DFT results

According to SevenNet-0 (machine-learned potential), hexagonal intermetallic FeCo₄Mn (P6/mmm) (ε_[0001] = +1.2%, uniaxial) has a volume of 11.2 Å3/atom.
According to PET-OMAD-S+D3(BJ) (machine-learned potential), hexagonal Zr₂N₂Se (P6₃/mmc) (+1% (0001) biaxial strain) (remark: without LO-TO splitting) has a highest optical phonon frequency at Γ of 642 cm⁻¹.
According to r²SCAN, tetragonal intermetallic Ta₃W₂Mo (P4/mmm) has a calculated electronic band gap of 0.00 eV.
According to HISS, CrB2 (P63/mmc) has a calculated electronic band gap of 0.00 eV. Experiment gives CrB2 (P6/mmm) a band gap of 0 eV (a metal, no gap).
At the r2SCAN+rVV10 level, orthorhombic InGaTe₃ (indium gallium telluride) (Cmc2₁) shows a volume of 32.2 Å3/atom.
According to GGA-PBEsol, orthorhombic Fr₄CuBr₃ (francium copper bromide) (Cmmm) has a calculated minimum vertical band gap of 2.372 eV.
At the DD-RSH-CAM level, rhombohedral CsAlC₂S₆ (R3̄) shows a calculated electronic band gap of 2.58 eV.
According to r²SCAN, ZnPb4SSe4 (Imm2) (remark: doubtful) has a hole effective mass (harmonic mean over directions) of 0.199 m_e.
At the r²SCAN level, rhombohedral potassium niobate (R3m) (under +4.5% shear between [112̄0] and [11̄00]) shows a mean nearest-neighbor separation of 2.054 Å, a minimum first-shell distance around O of 1.867 Å and a longest O bond length in the first coordination shell of 2.213 Å.
At the r²SCAN level, tetragonal intermetallic CaLa₂Mg (P4/mmm) (keeping the CaLa₂Zn lattice) shows a D(E) averaged from about 0.2 eV below to about 0.2 eV above EF of 0.888 states/eV per atom, a mean magnitude of the group velocity on the Fermi surface of 2.781 10⁵ m/s, an intraband plasma frequency ωp (isotropic average) of 2.678 eV, a bare in-plane plasma frequency ωp,ab of 2.733 eV, an ωp ∥ c of 2.566 eV and an orientationally averaged ρλ figure of merit of 24.46 10⁻¹⁶ Ω m².
At the r²SCAN level, tetragonal Y₂ZrP₃ (yttrium zirconium phosphide) (I4/mmm) shows an elastic stiffness constant C33 of 253.7 GPa, an elastic stiffness constant C44 of 56.90 GPa, a Poisson's ratio (Hill) of 0.217, a vL (polycrystal) of 6.553 km/s, an isotropic aggregate VS of 3.939 km/s and an elastic-constant Debye temperature TD of 468.6 K.
According to PET-OMat-S (machine-learned potential), rhombohedral Mg₂Cu₃S₄Te (R3m) (under uniaxial strain of +3% in the [0001] direction, other dimensions fixed) has an E(ε) − E(0) of 5.574 meV atom⁻¹ and a σ (uniaxial, tension positive) of 2.660 GPa.
At the r2SCAN+D3(BJ) level, orthorhombic Mg₂GaPN₄ (Pmn2₁) (-0.8% (001) biaxial strain) (remark: without LO-TO splitting) shows a highest optical phonon frequency at Γ of 950 cm⁻¹.
At the DFT-LDA level, trigonal InSnSb (indium tin antimonide) (P3m1) shows a calculated electronic band gap of 0.00 eV.
According to r²SCAN, rhombohedral In₂Al₂PSb₃ (R3m) has a formation energy of -0.25 eV atom⁻¹.
At the r²SCAN level, tetragonal CsLiSe (cesium lithium selenide) (P4₂/mmc) shows a softest optical mode frequency at q = 0 (negative if unstable) of -146.6 cm⁻¹.
According to GGA-PBEsol, CaPtAl2 (R3m) has a volume of 21.0 Å3/atom.
According to r2SCAN+D3(BJ)-ATM, tetragonal strontium zirconate (I4/mcm) has an average high-frequency dielectric constant of 4.246, a n∞ (orientational average) of 2.061 and an extraordinary minus ordinary refractive index of 0.027.
According to PET-MAD-S 1.6+D3(BJ) (machine-learned potential), trigonal Hg₃Ga₃Te₂SeI₃ (P31m) has a Hill-averaged shear modulus GH of 13.82 GPa, a Young's modulus E in the Hill approximation of 34.78 GPa, a highest phonon frequency at q = 0 for the cell used in the calculation of 249.1 cm⁻¹, an energy of mixing ΔE_mix (reference states: HgGaTeI and HgGaSeI, both in space group P3m1) of -0.498 meV atom⁻¹ and a Poisson's ratio (Hill) of 0.258.
At the TPSS level, tetragonal intermetallic Nb₂Pt (P4/nmm) shows a volume of 17.3 Å3/atom.
According to OFR2, monoclinic In₂Ga₅N₄As₃ (Cm) has a D(E) averaged from about 0.4 eV below to about 0.4 eV above EF of 0.074 states/eV per atom.
According to rigid-ion Morse (force field), cubic zinc metasilicate (Pm3̄m) has a vL (polycrystal) of 8.481 km/s, an isotropic aggregate VS of 4.704 km/s and an elastic-constant Debye temperature TD of 745.8 K.
At the r²SCAN level, tetragonal Ga₂GeS (I4̄2d) shows a crystal density of 4.593 g/cm³, a mean nearest-neighbor separation of 2.420 Å, a lattice parameter a of 5.582 Å, a c of 11.33 Å and an average nearest-neighbor distance at the 4-coordinate Ga site of 2.429 Å.
According to mBEEF, hexagonal intermetallic HfAgGa (P6̄m2) has a formation energy of -0.33 eV atom⁻¹.